We ran DFT (PBE) on La2FeCoSi2 in P-4m2, tetragonal (-1.5% (100) biaxial strain) and found that its c lattice constant is 7.287 Å, its volumetric mass density is 6.338 g/cm³, its average nearest-neighbor distance is 2.543 Å, its d_min(La–first shell) is 3.012 Å and its longest La–neighbour distance in the first coordination sphere is 3.445 Å.

In experiments on unstrained FeSi2 (tetragonal, P4/mmm), a = 2.692, c = 5.14 Å and the density is 4.74 g/cm³ (298 K). When iron disilicide (FeSi2) in P4/mmm, tetragonal (+1.5% uniaxial deformation along [100]) is calculated with DFT (PBE), the c lattice constant is 5.140 Å, the volumetric mass density is 4.861 g/cm³, the average nearest-neighbor distance is 2.355 Å, the d_min(Fe–first shell) is 2.383 Å, the longest Fe–neighbour distance in the first coordination sphere is 2.383 Å and the avg. transverse strain εT is -0.277 %.

We ran rev-vdW-DF2 on MoTiSe3Te in P21/m (-0.5% uniaxial strain along [100]) (remark: doubtful) and found that its c lattice constant is 12.52 Å.

We ran r2SCAN meta-GGA on Al2NP in R3m, rhombohedral (-0.8% uniaxial deformation along [1-100]) and found that its c lattice constant is 17.39 Å, its volumetric mass density is 2.746 g/cm³, its average nearest-neighbor distance is 2.022 Å, its d_min(Al–first shell) is 1.897 Å, its longest Al–neighbour distance in the first coordination sphere is 2.068 Å and its avg. transverse strain εT is 0.191 %.

We ran DFT-LDA on ordered Cd0.5Zn0.5O in P-4m2, tetragonal and found that its c lattice constant is 4.864 Å, its volumetric mass density is 6.497 g/cm³, its average nearest-neighbor distance is 2.011 Å, its d_min(Zn–first shell) is 1.960 Å and its longest Zn–neighbour distance in the first coordination sphere is 1.960 Å.

When Ru4N3 in I4/mmm, tetragonal is calculated with DFT (PBEsol) (remark: doubtful), the c lattice constant is 8.817 Å.

We ran DFT (PBE) on In3Ga2P5 in I-4m2 (+1.2% uniaxial strain along [100]) and found that its c lattice constant is 28.84 Å, its volumetric mass density is 4.372 g/cm³, its average nearest-neighbor distance is 2.492 Å, its d_min(P–first shell) is 2.424 Å, its longest P–neighbour distance in the first coordination sphere is 2.568 Å and its avg. transverse strain εT is -0.295 %.

When InBN2 in P-6m2, hexagonal is calculated with rev-vdW-DF2 (remark: doubtful), the c lattice constant is 5.118 Å.

When ordered Sc0.5Al0.5N in R-3m, rhombohedral (-0.5% (10-10) biaxial strain) is calculated with DFT (PBEsol), the c lattice constant is 14.61 Å, the volumetric mass density is 4.292 g/cm³, the average nearest-neighbor distance is 2.101 Å, the d_min(N–first shell) is 2.074 Å, the longest N–neighbour distance in the first coordination sphere is 2.189 Å and the strain along the (10-10) plane normal is 0.263 %.

Experiment gives PbTiO3 (P4mm) a = 3.904, c = 4.151 Å (tetragonal). We ran DFT (PBEsol) on tetragonal lead titanate (remark: doubtful) and found that its c lattice constant is 4.259 Å and its d_min(Ti–first shell) is 1.763 Å.

When PbCdSeTe in R3m (-1.2% biaxial strain in the (10-10) plane) is calculated with DFT (PBE), the c lattice constant is 21.03 Å, the volumetric mass density is 7.552 g/cm³, the average nearest-neighbor distance is 2.981 Å, the d_min(Te–first shell) is 3.028 Å, the longest Te–neighbour distance in the first coordination sphere is 3.242 Å and the strain along the (10-10) plane normal is 1.271 %.

In the lab, unstrained Si3N4 (β, P63/m) shows a = 7.608, c = 2.91 Å and a density of 3.2 g/cm³ (whisker). We ran DFT (PBEsol) on beta-Si3N4 in P63/m (-2.4% uniaxial strain along [1-100]) and found that its c lattice constant is 2.920 Å, its volumetric mass density is 3.211 g/cm³, its average nearest-neighbor distance is 1.729 Å, its d_min(Si–first shell) is 1.721 Å, its longest Si–neighbour distance in the first coordination sphere is 1.741 Å and its avg. transverse strain εT is 0.681 %.

When SnGe6SeTe6 in Cm, monoclinic (+1.5% uniaxial deformation along [100]) is calculated with DFT (PBE) (remark: doubtful), the c lattice constant is 24.45 Å.

We ran DFT-LDA on In5PAs4 in I-4 (-2% uniaxial strain along [100]) and found that its c lattice constant is 6.038 Å, its volumetric mass density is 5.636 g/cm³, its average nearest-neighbor distance is 2.563 Å, its d_min(P–first shell) is 2.525 Å, its longest P–neighbour distance in the first coordination sphere is 2.529 Å and its avg. transverse strain εT is 0.711 %.

As measured, unstrained BaTiO3 (perovskite, P4mm) has a density of 6 g/cm³ (approximate). As measured, unstrained BaTiO3 (tetragonal, P4mm) has a = 3.994, c = 4.022 Å (polycrystal, X-ray diffraction). We ran DFT (PBEsol) on tetragonal perovskite barium titanate (-1.5% (100) biaxial strain) and found that its c lattice constant is 3.976 Å, its volumetric mass density is 6.243 g/cm³, its average nearest-neighbor distance is 2.091 Å, its d_min(O–first shell) is 1.872 Å, its longest O–neighbour distance in the first coordination sphere is 2.002 Å and its strain along the (100) plane normal is 1.031 %.

When phosphorus trichloride (PCl3) in R-3, rhombohedral (under an applied pressure of 1 GPa) is calculated with r2SCAN+D3(BJ) (remark: doubtful), the c lattice constant is 20.43 Å.

When BaCrSb2 in I4/mmm, tetragonal (+1.2% uniaxial deformation along [100]) is calculated with DFT (PBE), the c lattice constant is 24.88 Å, the volumetric mass density is 5.917 g/cm³, the average nearest-neighbor distance is 3.042 Å, the d_min(Sb–first shell) is 2.744 Å, the longest Sb–neighbour distance in the first coordination sphere is 3.125 Å and the avg. transverse strain εT is -0.404 %.

We ran rev-vdW-DF2 on GeTiO3 in R-3 (-2% biaxial strain in the (0001) plane) (remark: doubtful) and found that its c lattice constant is 19.85 Å and its strain along the (0001) plane normal is 1.702 %.

We ran r2SCAN meta-GGA on Sr2FeTaO6 in P4/mmm, tetragonal (+1% uniaxial deformation along [100]) and found that its c lattice constant is 8.076 Å, its volumetric mass density is 6.604 g/cm³, its average nearest-neighbor distance is 2.109 Å, its d_min(O–first shell) is 1.954 Å, its longest O–neighbour distance in the first coordination sphere is 2.084 Å and its avg. transverse strain εT is -0.240 %.

Measurements on unstrained Na2PtH4 (I4/mmm) find a = 5.274, c = 6.788 Å (powder diffraction). We ran DFT (PBEsol) on Na2PtH4 in I4/mmm, tetragonal (+1.5% (100) biaxial strain) and found that its c lattice constant is 6.746 Å, its volumetric mass density is 4.443 g/cm³, its average nearest-neighbor distance is 1.893 Å, its d_min(Pt–first shell) is 1.650 Å, its longest Pt–neighbour distance in the first coordination sphere is 1.650 Å and its strain along the (100) plane normal is -0.629 %.

In experiments on unstrained C (phase not stated), the density is 3.52 g/cm³ (denser of two forms listed). When carbon (C) in R-3m, rhombohedral (+0.5% uniaxial deformation along [1-100]) is calculated with rev-vdW-DF2, the c lattice constant is 20.55 Å, the volumetric mass density is 2.203 g/cm³, the average nearest-neighbor distance is 1.425 Å, the d_min(C–first shell) is 1.425 Å, the longest C–neighbour distance in the first coordination sphere is 1.429 Å and the avg. transverse strain εT is -0.031 %.

When Nb2CO in R-3m (+1% uniaxial strain along [1-100]) is calculated with DFT (PBEsol), the c lattice constant is 15.57 Å, the volumetric mass density is 7.891 g/cm³, the average nearest-neighbor distance is 2.189 Å, the d_min(Nb–first shell) is 2.135 Å, the longest Nb–neighbour distance in the first coordination sphere is 2.364 Å and the avg. transverse strain εT is -0.336 %.

We ran r2SCAN meta-GGA on B3P2As in I-4m2, tetragonal (+1% uniaxial deformation along [100]) and found that its c lattice constant is 13.83 Å, its volumetric mass density is 3.781 g/cm³, its average nearest-neighbor distance is 1.990 Å, its d_min(As–first shell) is 2.044 Å, its longest As–neighbour distance in the first coordination sphere is 2.053 Å and its avg. transverse strain εT is -0.112 %.

In experiments on unstrained ScB2 (AlB2 type, P6/mmm), a = 3.146, c = 3.517 Å. In experiments on unstrained ScB2 (P6/mmm), the density is 3.667 g/cm³ (X-ray density). When AlB2-type scandium diboride (+2% uniaxial deformation along [11-20]) is calculated with DFT (PBEsol), the c lattice constant is 3.474 Å, the volumetric mass density is 3.692 g/cm³, the average nearest-neighbor distance is 2.034 Å, the d_min(Sc–first shell) is 2.504 Å, the longest Sc–neighbour distance in the first coordination sphere is 2.523 Å and the avg. transverse strain εT is -0.234 %.